{"formula": "strontiofluorite (strontium fluoride)", "xc": "r²SCAN", "volume [Å³/atom]": 16.2, "experiment": "volume 16.26 Å³/atom (diffraction)"}
{"formula": "BaGa2SiS6", "sg": "P1, No. 1", "xc": "HSE06+D3", "volume [Å³/atom]": 21.9}
{"formula": "bismuth vanadium rhenium oxide Bi7V8ReO32", "sg": "P1, No. 1", "xc": "r²SCAN", "volume [Å³/atom]": 13.4}
{"formula": "Li16Tl15CuZn16S32", "sg": "P1", "xc": "r2SCANh", "volume [Å³/atom]": 21.0}
{"formula": "MoSi", "sg": "P4/nmm", "xc": "r²SCAN", "volume [Å³/atom]": 13.9}
{"formula": "zinc hafnium oxide ZnHfO3", "sg": "R-3c, No. 167", "xc": "HSE", "volume [Å³/atom]": 11.9}
{"formula": "stannite-type Cu2HgGeTe4", "xc": "r2SCAN+rVV10", "volume [Å³/atom]": 28.2}
{"formula": "intermetallic TmPt7", "sg": "Fm-3m, No. 225", "xc": "r²SCAN", "volume [Å³/atom]": 16.0}
{"formula": "TiCo2Be", "sg": "Fm-3m", "xc": "r²SCAN", "volume [Å³/atom]": 10.6}
{"formula": "scandium indium nitride Sc4In2N", "sg": "Cmmm, No. 65", "xc": "r2SCAN+rVV10", "volume [Å³/atom]": 19.1}
{"formula": "K4Na4W7MoO24", "sg": "P4mm, No. 99", "xc": "r2SCAN+rVV10", "volume [Å³/atom]": 11.8}
{"formula": "La4Sb3", "sg": "I-43d", "xc": "r2SCANh", "volume [Å³/atom]": 32.7, "experiment": "volume 31.89 Å³/atom (diffraction)"}
{"formula": "zirconium manganese gallium silicide ZrMn6GaSi5", "sg": "P-6m2, No. 187", "xc": "r²SCAN", "volume [Å³/atom]": 13.2}
{"formula": "intermetallic LiRhSn4", "sg": "I4/mcm, No. 140", "xc": "r²SCAN", "volume [Å³/atom]": 20.9, "experiment": "volume 20.55 Å³/atom (diffraction)"}
{"formula": "Bi4MnFe3O12", "sg": "P1", "xc": "r2SCAN+rVV10", "volume [Å³/atom]": 12.2}
{"formula": "praseodymium indate (PrInO3)", "sg": "Pnma, No. 62", "xc": "HSE", "volume [Å³/atom]": 13.8}
{"formula": "BaSc2Te4", "sg": "Pnma", "xc": "r2SCAN+rVV10", "volume [Å³/atom]": 32.0}
{"formula": "scandium indium sulfide Sc2InS", "sg": "P63/mmc, No. 194", "xc": "r²SCAN", "volume [Å³/atom]": 20.9}
{"formula": "potassium lead telluride KPb3Te4", "sg": "Cmmm, No. 65", "xc": "r2SCAN+rVV10", "volume [Å³/atom]": 34.8}
{"formula": "CdIn2GeAs4", "sg": "I-42m, No. 121", "xc": "r²SCAN", "volume [Å³/atom]": 26.9}
{"formula": "Li2CdSnS4", "sg": "Pmn21", "xc": "r2SCAN+rVV10", "volume [Å³/atom]": 22.4, "experiment": "volume 22.48 Å³/atom (296 K, diffraction)"}
{"formula": "tantalum niobium nickel phosphide TaNb4Ni4P4", "sg": "I4/m, No. 87", "xc": "r²SCAN", "volume [Å³/atom]": 13.3}
{"formula": "CdAlAsSe", "sg": "R3m, No. 160", "xc": "HSE", "volume [Å³/atom]": 25.5}
{"formula": "gallium niobate (GaNbO4)", "sg": "C2/m, No. 12", "xc": "r²SCAN", "volume [Å³/atom]": 12.5, "experiment": "GaNbO4 (C2): volume 12.59 Å³/atom (diffraction)"}